{"compound": "Y5Bi4Te", "space_group": "I4/m", "method": "r2SCAN", "cell parameter a [Å]": 9.952, "c [Å]": 6.291}
{"compound": "CsLi2Sb(100)", "space_group": "Pmmn", "system": "4.8 Å slab", "method": "HISS+SOC", "theoretical minimum vertical band gap [eV]": 1.688}
{"compound": "TiNbCo6", "space_group": "Fm-3m", "system": "neutral Nb vacancy, 32-atom cell", "method": "r2SCAN", "mean radial displacement of the defect's first coordination shell (positive outward) [Å]": -0.108, "displacement d_max of the most displaced host atom [Å]": 0.108}
{"compound": "YGaO3", "space_group": "R-3c", "method": "PBEsol", "mean high-frequency relative permittivity": 4.638, "n_avg (long-wavelength limit, mean over directions)": 2.154, "birefringence n_∥ − n_⊥ relative to the optic axis": -0.081}
{"compound": "Ba2CdTeO6", "space_group": "Fm-3m", "system": "(110) surface, 11.8 Å film", "method": "HISS+SOC", "theoretical band gap [eV]": 3.4, "measured": "bulk Ba2CdTeO6 (I4/m): band gap = 3.3 eV (powder, diffuse reflectance)"}
{"compound": "YIr6Ge3Si", "space_group": "P-6m2", "system": "neutral Ir vacancy defect (VIr) (12-fold site), 33-atom supercell, elemental reference states", "method": "r2SCAN", "formation enthalpy [eV]": 1.1}
{"compound": "CaY2Pd", "space_group": "P4/mmm", "system": "(110) surface, 7.5 Å film", "method": "TM", "remark": "doubtful: it includes the strain energy of another functional's geometry", "specific surface energy [J/m²]": 0.9}
{"compound": "Nb3W3Mo", "space_group": "Cm", "system": "Bi incorporated on the W sublattice (BiW) (site 1 of 3), 1 in every 12 substituted", "method": "r2SCAN", "average DOS within approximately ±0.4 eV of the Fermi level [states/eV per atom]": 0.647}